First-principles data

A 2D sheet of HfSSe was studied in HSE03, where its calculated min. direct gap equals 2.229 eV.
Within LDA, ScGe₂SbTe₅ (P3m1) is found to have a calculated min. direct gap of 0.302 eV.
Within HSE06@PBE, ordered Ga₀.₇₅Al₀.₂₅As₀.₇₅Sb₀.₂₅ (Cm) (shear strain of +1.8% between the [010] and [100] directions) is found to have a calculated min. direct gap of 1.060 eV.
CdGeO3 (R-3c) (-2% biaxial strain in the (0001) plane) was studied in PBEsol, where its calculated min. direct gap equals 1.327 eV.
AuAl₅S₈ (F-43m) was studied in PBE+D4, where its calculated min. direct gap equals 1.314 eV.
MgCd3Zn4O8 (P3m1) was studied in HSE06@PBE, where its calculated min. direct gap equals 1.919 eV.
Within rev-vdW-DF2, Ge₂Sc₂S₅ (P-3m1) is found to have a calculated min. direct gap of 0.944 eV.
SnSi4C5 (P3m1) (at 1.5 GPa) was studied in PBEsol, where its calculated min. direct gap equals 2.113 eV.
ordered GeS₀.₂₅Se₀.₅Te₀.₂₅ (Pm) ((001)-plane biaxial strain: -1%) was studied in rev-vdW-DF2, where its calculated min. direct gap equals 0.651 eV.
Within PBE0, TiSiC2 (P63mc) is found to have a calculated min. direct gap of 2.759 eV.
Within HSE06@PBE, In₄Al₂P₃As₃ (Pmm2) is found to have a calculated min. direct gap of 1.381 eV.
Within LDA, tetragonal sodium niobate (P4/mbm) ((100)-plane biaxial strain: +1%) is found to have a calculated min. direct gap of 1.806 eV. Experiment gives unstrained NaNbO3 (Pbcm) a smallest direct gap of 4.45 eV (295 K, spectroscopic ellipsometry).
ordered Mg₁.₅Zn₀.₅SnO₄ (R-3m) (ε_[0001] = +1.6%, uniaxial) was studied in PBE0@PBE, where its calculated min. direct gap equals 3.868 eV.
lead tin fluoride (PbSnF₄) (C222₁) ((010)-plane biaxial strain: +1%) was studied in SCAN, where its calculated min. direct gap equals 3.504 eV. Experiment gives unstrained PbSnF4 (fluorite, Fm-3m) a band gap of 3.5 eV (quenched to room temperature).
Within r2SCAN, PbCaZr2O6 (P4/mmm) is found to have a calculated min. direct gap of 3.278 eV.
WSeTe (P6₃mc) (+2% uniaxial deformation along [11-20], cell otherwise fixed) was studied in GW (G0W0@PBE), where its calculated min. direct gap equals 1.618 eV.
Within HSE06@PBE, zinc metasilicate (ZnSiO₃) (C2/m) is found to have a calculated min. direct gap of 4.517 eV.
Within PBEsol, CaSc2Ge2 (P4mm) (remark: doubtful: the gap is so narrow that the bands may be crossed or inverted) is found to have a calculated min. direct gap of 0.551 eV.
Within HSEsol, SnSSe (P3m1) (on the lattice of GeSSe) is found to have a calculated min. direct gap of 2.069 eV.
Within GW (G0W0@PBE), SnHfO₄ (Cmmm) (lattice fixed to that of SnGeO₄) is found to have a calculated min. direct gap of 4.879 eV.
cadmium sulfide (CdS) (P6₃mc) (ε_[0001] = +0.75%, uniaxial) was studied in PBEsol, where its calculated min. direct gap equals 0.999 eV. When unstrained CdS (sphalerite, F-43m) is measured, the band gap is 2.42 eV (298 K).
Within PBEsol, ordered Sn₀.₁Si₀.₄Ge₀.₅ (Imm2) ((001)-plane biaxial strain: -1%) (remark: doubtful: the gap is so narrow that the bands may be crossed or inverted) is found to have a calculated min. direct gap of 0.195 eV.
GaAl₂B₃N₆ (Cm) (ε_[100] = -3%, uniaxial) was studied in PBE+D3(BJ), where its calculated min. direct gap equals 4.271 eV.
GaAlN2 (P3m1) (+0.8% biaxial strain in the (0001) plane) was studied in r2SCAN, where its calculated min. direct gap equals 3.031 eV.